## ordered W<sub>0.5</sub>Mo<sub>0.5</sub>Pt [Pmmm, no. 47]
HSEsol results
mean density of states in a window of roughly ±0.2 eV centred on E<sub>F</sub>: 0.563 states/eV per atom
⟨v<sub>F</sub>⟩: 5.533 10⁵ m/s

## In4 Ir1 La2 Pd1 [Amm2, no. 38]
r2SCAN results
mean density of states in a window of roughly ±0.2 eV centred on E<sub>F</sub>: 0.622 states/eV per atom

## TiZnSi [Cmcm]
r2SCAN results
mean density of states in a window of roughly ±0.2 eV centred on E<sub>F</sub>: 0.584 states/eV per atom
direction-averaged Drude plasma frequency: 4.026 eV
directionally averaged resistivity–mean free path product: 13.85 10⁻¹⁶ Ω m²

## ordered Hf<sub>0.5</sub>Zr<sub>1.5</sub>Ni [P4mm, no. 99]
r2SCAN+rVV10 results
mean density of states in a window of roughly ±0.2 eV centred on E<sub>F</sub>: 0.812 states/eV per atom

## C2 Ca1 Cu2 [Fddd, no. 70], with the lattice vectors of CaRu<sub>2</sub>C<sub>2</sub>
HSE06 results
mean density of states in a window of roughly ±0.2 eV centred on E<sub>F</sub>: 0.426 states/eV per atom

## Ru1 Y1 [Pm-3m, no. 221]
HSE06 results
mean density of states in a window of roughly ±0.2 eV centred on E<sub>F</sub>: 0.488 states/eV per atom
⟨v<sub>F</sub>⟩: 9.156 10⁵ m/s
G<sub>H</sub>: 54.11 GPa
polycrystalline Young's modulus (Hill): 141.1 GPa
second-order elastic constant C<sub>11</sub>: 227.2 GPa
second-order elastic constant C<sub>12</sub>: 66.23 GPa

## MoPd2 [Immm]
r2SCAN+SOC results
mean density of states in a window of roughly ±0.2 eV centred on E<sub>F</sub>: 0.650 states/eV per atom
⟨v<sub>F</sub>⟩: 4.745 10⁵ m/s

## Ca1 Cu2 P2 [P-3m1, no. 164]
LDA results
mean density of states in a window of roughly ±0.2 eV centred on E<sub>F</sub>: 0.670 states/eV per atom

## RuRhZnSn [F-43m]
r2SCAN+rVV10 results
mean density of states in a window of roughly ±0.2 eV centred on E<sub>F</sub>: 0.282 states/eV per atom
⟨v<sub>F</sub>⟩: 7.999 10⁵ m/s

## Nb2 Rh1 Ta1 [P4/mmm, no. 123]
HSE06 results
mean density of states in a window of roughly ±0.2 eV centred on E<sub>F</sub>: 0.702 states/eV per atom
⟨v<sub>F</sub>⟩: 4.415 10⁵ m/s
G<sub>H</sub>: 48.00 GPa
polycrystalline Young's modulus (Hill): 134.2 GPa
second-order elastic constant C<sub>11</sub>: 267.9 GPa
second-order elastic constant C<sub>12</sub>: 242.7 GPa

## Al3 Bi4 Ga2 P1 [R3m, no. 160]
HSE06 results
mean density of states in a window of roughly ±0.2 eV centred on E<sub>F</sub>: 0.025 states/eV per atom

## Mo1 Nb1 Ta1 [Imma, no. 74], with the lattice vectors of ZrNbMo
vdW-DF-C09 results
mean density of states in a window of roughly ±0.2 eV centred on E<sub>F</sub>: 0.503 states/eV per atom

## Ba1 Ga1 Pt1 [P6<sub>3</sub>/mmc, no. 194]
HSE06 results
remark: doubtful
mean density of states in a window of roughly ±0.2 eV centred on E<sub>F</sub>: 0.616 states/eV per atom

## Ni5 Ta1 [F-43m, no. 216]
r2SCAN results
mean density of states in a window of roughly ±0.2 eV centred on E<sub>F</sub>: 0.691 states/eV per atom

## Cu3 Ti4 W1 [P4/mmm, no. 123]
r2SCAN results
mean density of states in a window of roughly ±0.2 eV centred on E<sub>F</sub>: 0.778 states/eV per atom
spin polarisation of the electronic states near the Fermi level: 1.43 %
max. atomic spin moment m<sub>s</sub>: 0.763 μB

## Ba1 Ir1 Zr1 [P4/nmm, no. 129]
r2SCAN results
mean density of states in a window of roughly ±0.2 eV centred on E<sub>F</sub>: 0.923 states/eV per atom
direction-averaged Drude plasma frequency: 2.834 eV
in-plane Drude plasma frequency: 3.011 eV
directionally averaged resistivity–mean free path product: 19.62 10⁻¹⁶ Ω m²
ρ<sub>0λ</sub> within the basal plane: 17.88 10⁻¹⁶ Ω m²
ρλ product along [001]: 24.40 10⁻¹⁶ Ω m²

## C1 Ga1 Ti2 [R3m, no. 160]
PBEsol results
mean density of states in a window of roughly ±0.2 eV centred on E<sub>F</sub>: 0.322 states/eV per atom
⟨v<sub>F</sub>⟩: 4.468 10⁵ m/s
G<sub>H</sub>: 111.3 GPa
polycrystalline Young's modulus (Hill): 267.3 GPa
second-order elastic constant C<sub>11</sub>: 319.1 GPa
second-order elastic constant C<sub>12</sub>: 76.03 GPa

## Re1 V1 [Pm-3m, no. 221]
r2SCAN results
mean density of states in a window of roughly ±0.2 eV centred on E<sub>F</sub>: 0.428 states/eV per atom
⟨v<sub>F</sub>⟩: 5.268 10⁵ m/s
direction-averaged Drude plasma frequency: 5.436 eV
directionally averaged resistivity–mean free path product: 10.40 10⁻¹⁶ Ω m²

## B19 TiAu [Pmma, no. 51], under biaxial strain of +1.5% in the (001) plane
MS-PBEl results
mean density of states in a window of roughly ±0.2 eV centred on E<sub>F</sub>: 0.794 states/eV per atom
⟨v<sub>F</sub>⟩: 3.495 10⁵ m/s
spin polarisation of the electronic states near the Fermi level: 12.01 %
max. atomic spin moment m<sub>s</sub>: 0.862 μB
strain energy per atom: 4.610 meV per atom
mean in-plane stress σ<sub>∥</sub> (positive = tensile): 3.145 GPa
experiment: unstrained TiAu (orthorhombic Pmma): ordered moment 0.15 μB (for Ti, neutron diffraction)

## Cu1 Nb7 [P4/mmm, no. 123]
r2SCAN+SOC results
remark: doubtful: the average over energy may be far from the value at the Fermi level itself, and can even change the other way
mean density of states in a window of roughly ±0.2 eV centred on E<sub>F</sub>: 0.968 states/eV per atom

## Al3 Cu3 Nb1 Ta1 [P4mm, no. 99]
LDA results
mean density of states in a window of roughly ±0.2 eV centred on E<sub>F</sub>: 0.511 states/eV per atom

## Ti3Ir2Pt [P4/mmm], +2.4% biaxial strain in the (001) plane
revTPSS results
mean density of states in a window of roughly ±0.2 eV centred on E<sub>F</sub>: 1.082 states/eV per atom
strain energy per atom: 15.61 meV per atom
mean in-plane stress σ<sub>∥</sub> (positive = tensile): 5.597 GPa

## Hf2 S2 Se1 Te1 [P3m1, no. 156]
LAK results
mean density of states in a window of roughly ±0.2 eV centred on E<sub>F</sub>: 0.147 states/eV per atom

## B19 WIr, under biaxial strain of -2.25% in the (010) plane
vdW-DF2 results
mean density of states in a window of roughly ±0.2 eV centred on E<sub>F</sub>: 0.676 states/eV per atom
⟨v<sub>F</sub>⟩: 5.358 10⁵ m/s
strain energy per atom: 32.11 meV per atom
mean in-plane stress σ<sub>∥</sub> (positive = tensile): -14.43 GPa

## Ni1 Si1 Y1 [P4/nmm, no. 129]
PBEsol results
mean density of states in a window of roughly ±0.2 eV centred on E<sub>F</sub>: 0.915 states/eV per atom
G<sub>H</sub>: 55.75 GPa
polycrystalline Young's modulus (Hill): 142.3 GPa
second-order elastic constant C<sub>11</sub>: 188.5 GPa
second-order elastic constant C<sub>12</sub>: 59.23 GPa
second-order elastic constant C<sub>13</sub>: 74.78 GPa

## Ca1 Sc1 Se1 Te1 [R3m, no. 160], with the lattice vectors of CaYTeSe
PBEsol results
mean density of states in a window of roughly ±0.2 eV centred on E<sub>F</sub>: 0.571 states/eV per atom
⟨v<sub>F</sub>⟩: 3.879 10⁵ m/s
direction-averaged Drude plasma frequency: 3.305 eV
in-plane Drude plasma frequency: 3.619 eV
c-axis Drude plasma frequency: 2.567 eV
directionally averaged resistivity–mean free path product: 20.19 10⁻¹⁶ Ω m²

## B2 Ga2 N3 Sb1 [R3m, no. 160]
vdW-DF2 results
mean density of states in a window of roughly ±0.2 eV centred on E<sub>F</sub>: 0.106 states/eV per atom

## F1 Mn1 Se1 [P3m1, no. 156], [11-20], [1-100] shear strain component = +1.5%
MS-PBEl results
mean density of states in a window of roughly ±0.2 eV centred on E<sub>F</sub>: 0.323 states/eV per atom
⟨v<sub>F</sub>⟩: 3.195 10⁵ m/s
spin polarisation of the electronic states near the Fermi level: 100 %
max. atomic spin moment m<sub>s</sub>: 4.112 μB

## L10 VRh
r2SCAN results
mean density of states in a window of roughly ±0.2 eV centred on E<sub>F</sub>: 1.044 states/eV per atom
⟨v<sub>F</sub>⟩: 4.542 10⁵ m/s

## Au3 Ga2 Zn1 [P4/mmm, no. 123], with the lattice vectors of Ir<sub>3</sub>ZnGa<sub>2</sub>
optB88-vdW results
mean density of states in a window of roughly ±0.2 eV centred on E<sub>F</sub>: 0.225 states/eV per atom

## W2RuN [P-6m2]
LDA results
mean density of states in a window of roughly ±0.2 eV centred on E<sub>F</sub>: 0.513 states/eV per atom
⟨v<sub>F</sub>⟩: 4.071 10⁵ m/s

## Au2 Ca1 Ge1 Ti1 [I-4m2, no. 119]
HSE06 results
mean density of states in a window of roughly ±0.2 eV centred on E<sub>F</sub>: 0.409 states/eV per atom